compound  space group  method  volume [Å³/atom]  lab value
rhombohedral UCdO4  R-3m  mBEEF  12.7  UCdO4 (Cmmm): volume = 14.09 Å³/atom (diffraction)
monoclinic Mo3SSe5  Cm  r2SCAN+D3(BJ)  20.0  -